DFT results

- rhombohedral BiAlO$_3$: PBE+SOC calculated energy band gap 2.53 eV
- Bi2Te3, sheet, +2% biaxial strain in its plane: HSE06@PBE ionization potential 5.80 eV
- Ge3Si in P-4m2, -2% biaxial strain in the (100) plane: Tersoff (force field) (remark: without LO-TO splitting) ω$_{max}$(Γ) 453 cm-1
- Al2 Ga1 Lu1 O6 in R3: GGA-PBEsol (remark: doubtful: it includes the strain energy of another functional's geometry) formation energy per atom -2.89 eV per atom
- La2FeTiS6 in Fm-3m: r²SCAN formation energy per atom -1.58 eV per atom
- Br1 P1 Zn2, atomically thin sheet: HSE06@PBE (remark: doubtful) ionization potential 4.86 eV
- Cd2ZnS2Se in P3m1, +1.2% uniaxial strain along [11-20]: GGA-PBE cell volume per atom 25.3 Å³/atom
- platinum monosilicide in Pmmn: r²SCAN cell volume per atom 14.5 Å³/atom; vs observed: PtSi (Pnma): volume 14.95 Å³/atom (diffraction)
- Mo1 Te4 W1 in P$\bar{6}$m2: LDA CBM effective mass 0.47 m0
- Mg1 Mn1 in Pm$\bar{3}$m: PET-OMat-S (machine-learned potential) (remark: not the ground state; without LO-TO splitting) ω$_{max}$(Γ) 268 cm-1
- Bi2 Fe1 O6 Sc1 in R3, biaxially strained by +3% in the (0001) plane: GGA-PBEsol lattice parameter a 5.813 Å, c-axis lattice parameter 13.76 Å, mass density 7.608 g/cm^3, mean nearest-neighbour distance 2.075 Å, shortest bond length from Bi to its first coordination sphere 2.257 Å, longest Bi bond length in the first coordination shell 2.581 Å
- As2 Ga3 Sb1 in P3m1, +4.5% shear deformation between [11$\bar{2}$0] and [1$\bar{1}$00]: GGA-PBEsol energy difference ΔE with respect to the unstrained lattice 5.649 meV per atom, τ$_{shear}$ 1.689 GPa